First-principles data

2H-AsGa, (101̄0) face, 3.5 Å slab; DFT (PBEsol); ionization energy: 5.32 eV [measured: AsGa (phase not stated): ionisation energy 5.47 eV (photothreshold)]
ordered CdSe₀.₅Te₀.₅ in R3m, (112̄0) face, 4.5 Å slab; optB88-vdW (remark: doubtful: it includes the strain energy of another functional's geometry); surface energy per unit area: 0.35 J m-2
ordered In₀.₅Ga₀.₅Se in Pm, sheet, layer count 1; rVV10; ionization energy: 6.03 eV
ordered Zr₀.₅Ti₀.₅Se₂ in P2/m, sheet, layer count 1; r2SCAN+SOC (remark: doubtful); average DOS within approximately ±0.2 eV of the Fermi level: 0.103 states/eV per atom
CuFe₂O₆Sr₃ in P4/mmm, neutral V_Sr (site 2 of 2), 48-site supercell; r2SCAN meta-GGA; average DOS within approximately ±0.4 eV of the Fermi level: 0.185 states/eV per atom; spin polarisation near the Fermi level: -27.32 %; max. atomic spin moment m_s: 3.056 μB
Al₄C₅HfZr in R3m, neutral V_Al (site 1 of 4), 33-site supercell; r2SCAN meta-GGA; average DOS within approximately ±0.4 eV of the Fermi level: 0.248 states/eV per atom
α-GeTe in R3m; PET-OMAD-S (machine-learned potential); mean atomic volume: 26.1 Å3/atom [measured: GeTe (Fm-3m): volume 27.27 Å³/atom (diffraction)]
Na₂S in Fm3̄m, (110) face, 11.3 Å slab; HSE06@PBE; electron affinity (EA): 2.06 eV
Si₂TaTi in P6̄m2, Al_Si, 1 of 18 replaced; r2SCAN meta-GGA; lattice parameter a: 2.928 Å; lattice parameter c: 8.323 Å; ⟨d⟩ from the doped site to its 12 NNs: 2.801 Å; relative variation of the volume per atom: 0.429 %
Ga2BAsSb2 in Imm2, (100) surface, 5.9 Å film; DFT (PBEsol); surface energy per unit area: 0.58 J m-2
ordered CdS₀.₅Se₀.₅ in P4̄m2, neutral V_Cd, 32-site supercell; DFT (PBEsol) (remark: doubtful: the moment doesn't fit the electron count, so bands are partly filled on this k-mesh); total spin magnetic moment of the cell: 0.858 μB; max. atomic spin moment m_s: 0.220 μB
half-Heusler CoSbZr; DFT (PBEsol); calculated band gap: 1.08 eV
Sc2InGaO6 in R3; SCAN; calculated largest gap near E_F: 3.644 eV; calculated HOMO-LUMO gap: 3.644 eV
Re₂Ti in P6₃/mmc; PET-OMat-S (machine-learned potential); mean atomic volume: 16.4 Å3/atom
GeHgSe₂ in Pmn2₁, (100) face, 7.8 Å slab; HSE06 hybrid DFT; ionization energy: 5.79 eV
Co₃Ni₂Ru in P3m1; vdW-DF2 (remark: doubtful: it includes the strain energy of another functional's geometry); formation enthalpy: 0.20 eV/atom
ordered Ge₀.₅Sn₀.₅O₂ in Cmmm, Sb_Ge, 1 of 4 replaced; r2SCAN+D3(BJ)-ATM; substitutional energy: 1.78 eV
SSe₅Zn₆ in P3m1, N_S, 1 of 4 replaced; r2SCAN meta-GGA; substitutional energy: 3.69 eV
As₂Cl₂CoP in C2, sheet, layer count 1; rev-vdW-DF2; mean nearest-neighbour distance: 2.228 Å; z_max − z_min of the atomic positions: 4.566 Å; lattice parameter a: 6.558 Å; b-axis lattice constant: 12.62 Å
N₄TaTi₂W in P3m1; DFT (PBEsol); lattice parameter a: 2.876 Å; lattice parameter c: 11.09 Å
NiAs-type BiNi, (101̄0) face, 10.7 Å slab; r2SCAN meta-GGA (remark: doubtful: the k-mesh, or the interpolation on it, may be too coarse); average DOS within approximately ±0.2 eV of the Fermi level: 0.662 states/eV per atom
C₂HfSi in P3m1, (112̄0) face, 8.4 Å slab; PET-OMAD-S (machine-learned potential); surface energy per unit area: 1.43 J m-2
CGe in P6₃/mmc, sheet, 3 monolayers; HSE06 hybrid DFT; ionization energy: 5.33 eV
IrRu3 in Imm2; PET-OMAD-S (machine-learned potential); mean atomic volume: 13.5 Å3/atom
LaIr3 in C2/m, neutral C interstitial, 36-atom cell; DFT (PBE); average DOS within approximately ±0.4 eV of the Fermi level: 0.831 states/eV per atom
Co₇Ge₆Hf₄ in Im3̄m, Al_Co (6-fold site), 1 of 14 replaced; DFT (PBEsol); average DOS within approximately ±0.4 eV of the Fermi level: 0.547 states/eV per atom
BaPbSr2Sn4O12 in I4/mmm; r2SCAN meta-GGA; electron effective mass: 0.24 m_0
HfSSe in P2/m, I_Se, 1 of 8 replaced; PBE+D3(BJ); lattice parameter a: 6.084 Å; b-axis lattice constant: 3.657 Å; lattice parameter c: 6.317 Å; ⟨d⟩ from the doped site to its 3 NNs: 2.947 Å; relative variation of the volume per atom: 2.056 %
O₆Pb₂SiSn in R3̄; DFT (PBEsol); orientationally averaged effective hole mass (harmonic average): 0.687 m_0; mixing energy relative to PbSnO₃ and PbSiO₃ in the R3c structure: -16.43 meV per atom
AuPdSn₂ in P3̄m1, (112̄0) face, 8.5 Å slab; DFT (PBE); work function: 4.42 eV
O₃SnZn in R32; HSE06 hybrid DFT; calculated largest gap near E_F: 2.972 eV; calculated HOMO-LUMO gap: 2.972 eV [measured: O3SnZn (R-3): optical gap 3.7 eV (at an unstated temperature, by optical absorption)]
Sn3SiGe5C9 in P31m, In substituting for Sn, 1 in 6; DFT (PBEsol); lattice parameter a: 5.755 Å; lattice parameter c: 8.216 Å; ⟨d⟩ from the doped site to its 4 NNs: 2.156 Å; relative variation of the volume per atom: 0.023 %